Task: estimate the r2SCAN+rVV10 result for Li2OsFeN6 in R-3 (at 16 GPa).
Answer: electronic DOS in a window of about ±0.2 eV centered on the Fermi energy 0.554 states/eV per atom and largest atomic spin magnetic moment 0.000 Bohr magnetons

Q: What does WC give for a nanosheet of MoO₃ (biaxially strained in plane by +1%)?
A: The E_vac − E_CBM is 6.69 eV.

Task: estimate the LDA result for ZrSi₂C₃ in P3m1, no. 156 (remark: doubtful).
Answer: effective mass of electrons 0.60 m₀

Task: estimate the r²SCAN result for Sr₂CrSO₆ in I4/m, no. 87.
Answer: magnetic moment per atom 0.40 μB per atom

Q: What does Stillinger-Weber (force field) give for ordered CdS₀.₈Se₀.₂ in R3m, no. 160 (under biaxial strain of -1.6% in the (101̄0) plane)?
A: The average volume per atom is 24.8 Å³ per atom.

Task: estimate the PBEsol result for ordered Cd₀.₅Zn₀.₅Se in R3m, no. 160.
Answer: calculated band-gap energy 0.60 eV
Experiment gives Cd0.5Zn0.5Se (alloy, F-43m) a band gap of 2.1 eV (experimental value quoted from Adachi's 2009 compilation).

Task: estimate the RPBE result for SrZrPt₂Bi₂ in R3m, no. 160.
Answer: calculated band-gap energy 0.00 eV

Q: What does RPBE give for GaMn in Pm3̄m, no. 221 (remark: not the ground state)?
A: The average volume per atom is 15.5 Å³ per atom.

Q: What does PBEsol give for CsAuO2 in Cmcm?
A: The calculated smallest valence-to-conduction band gap at the same k-point is 1.852 eV.

Q: What does PBEsol give for AgLiZnS₂ in I4̄m2, no. 119?
A: The average volume per atom is 16.8 Å³ per atom.

Task: estimate the rVV10+U result for cubic K₂MnF₆.
Answer: magnetic moment per atom 0.33 μB per atom

Task: estimate the LDA result for defect chalcopyrite ZnGa₂Se₄.
Answer: hole conductivity effective mass (directional harmonic mean) 0.250 m₀